Calculated properties

Q: What does PET-OMat-S (machine-learned potential) give for tantalum arsenide (TaAs) (space group I4_1md, no. 109)?
A: The average volume per atom is 17.6 Å³ per atom.

Task: estimate the PET-OMat-S (machine-learned potential) result for TaTiMoPd intermetallic (space group P4mm, no. 99).
Answer: C44 58.70 GPa, polycrystalline Poisson's ratio ν (Hill average) 0.341, longitudinal sound velocity vl (polycrystalline) 4.963 km/s, speed of sound (shear waves, polycrystal) 2.440 km/s and ΘD (elastic) 321.2 K

Task: estimate the DFT (PBEsol) result for Cd2SeTe (space group P3m1, no. 156).
Answer: average volume per atom 30.9 Å³ per atom

Task: estimate the DFT (r2SCAN) result for CeAuOS (space group Cmme, no. 67).
Answer: average DOS within approximately ±0.2 eV of the Fermi level 1.805 states/eV per atom, spin polarization ratio near the Fermi energy 87.38 % and largest local spin magnetic moment μ_spin 0.729 Bohr magnetons

Task: estimate the rVV10 result for VPt2Se5Te (space group P3m1, no. 156).
Answer: lattice parameter a 3.781 Å, c-axis lattice parameter 16.52 Å, crystal density 7.821 g/cc and ⟨dNN⟩ 2.583 Å

Task: estimate the DFT (PBEsol) result for CaCdOS (space group P63mc).
Answer: electron effective mass 0.25 m_e

Q: What does PET-OMAD-S+D3(BJ) (machine-learned potential) give for Mo3S2Te4 (space group P3m1, no. 156) (external pressure of 3 GPa)?
A: The average volume per atom is 20.3 Å³ per atom.

Q: What does rev-vdW-DF2 give for Ag2TiCl6 (space group R-3)?
A: The C13 is 16.76 GPa, the C33 is 40.65 GPa, the C44 is 7.61 GPa, the polycrystalline Poisson's ratio ν (Hill average) is 0.359, the longitudinal sound velocity vl (polycrystalline) is 3.033 km/s and the speed of sound (shear waves, polycrystal) is 1.421 km/s.

Task: estimate the hybrid DFT (HSE06) result for Sc2SeTe2 (space group R3m, no. 160).
Answer: calculated band-gap energy 1.03 eV

Task: estimate the rSCAN result for tetragonal PdF2 (initial structure: rutile).
Answer: E_form -1.27 eV per atom
In experiments on it, the formation enthalpy is -495 kJ/mol (at 298 K, by solution calorimetry).

Task: estimate the r2SCAN+D3(BJ)-ATM result for Nb5Si3 (space group I4/mcm) (at 8 GPa).
Answer: average volume per atom 15.4 Å³ per atom
In the lab, Nb5Si3 (I4/mcm) at ambient pressure shows a volume of 16.03 Å³/atom (diffraction).

Task: estimate the DFT (PBEsol) result for Sn2Si4C3Ge3 (space group Pmm2, no. 25) ((010) biaxial strain, ε = -1%).
Answer: average volume per atom 16.9 Å³ per atom

Task: estimate the HISS result for indium gallium nitride (InGaN2) (space group P-3m1, no. 164) (lattice fixed to that of InAlN2).
Answer: calculated band-gap energy 2.39 eV
Experimentally, In0.5Ga0.5N (alloy, wurtzite, P63mc) has a band gap of 1.75 eV (film, 295 K, optical absorption).

Task: estimate the PBE0 result for cadmium manganese selenide (CdMnSe2) (space group Cm, no. 8) ((001) biaxial strain, ε = +1.6%).
Answer: largest local spin magnetic moment μ_spin 4.480 Bohr magnetons

Task: estimate the r2SCAN+D3(BJ) result for titanium selenide (TiSe3) (space group Cmcm, no. 63) (lattice fixed to that of TiS3).
Answer: ⟨dNN⟩ 2.471 Å and first-shell ⟨d⟩ at the Se site 2.544 Å

Q: What does DFT (PBEsol) give for Sn3CGe2 (space group Imm2, no. 44) (external pressure of 6 GPa)?
A: The average DOS within approximately ±0.2 eV of the Fermi level is 0.087 states/eV per atom.

Q: What does hybrid DFT (HSE06) give for Ga2SnTe (space group I-42d)?
A: The calculated band-gap energy is 0.61 eV.

Q: What does hybrid DFT (HSE06) give for InAl5P3Sb3 (space group P3m1, no. 156) ((0001) biaxial strain, ε = -0.8%)?
A: The calculated band-gap energy is 0.29 eV.

Task: estimate the hybrid DFT (HSE06) result for Sr3LiPd3 intermetallic (space group Cmcm, no. 63) (+1.8% [010]/[100] shear strain).
Answer: calculated band-gap energy 0.00 eV

Q: What does DFT (PBEsol) give for cobalt tantalum nitride (Co2TaN3) (space group C2/m, no. 12)?
A: The B0 is 317 GPa.

Task: estimate the r2SCAN+D3(BJ) result for V3O4Se2 (space group P3m1, no. 156) (remark: doubtful).
Answer: E_form -1.58 eV per atom

Task: estimate the DFT (PBEsol) result for famatinite-type Cu3AsSe4 (+3.6% [100]/[001] shear strain).
Answer: average DOS within approximately ±0.2 eV of the Fermi level 0.342 states/eV per atom, energy relative to the unstrained structure 2.848 meV per atom and shear component of the stress tensor 1.169 GPa

Task: estimate the DFT (r2SCAN) result for lithium iron nitride (LiFeN) (space group Pmn2_1, no. 31).
Answer: average DOS within approximately ±0.2 eV of the Fermi level 0.302 states/eV per atom

Q: What does HSE06+D3 give for MgV2O2F8 (space group C2/m) (+2% biaxial strain in the (001) plane)?
A: The lattice parameter a is 8.692 Å, the lattice parameter b is 6.538 Å, the c-axis lattice parameter is 7.550 Å, the crystal density is 2.711 g/cc, the ⟨dNN⟩ is 1.755 Å and the minimum first-shell distance around O is 1.544 Å.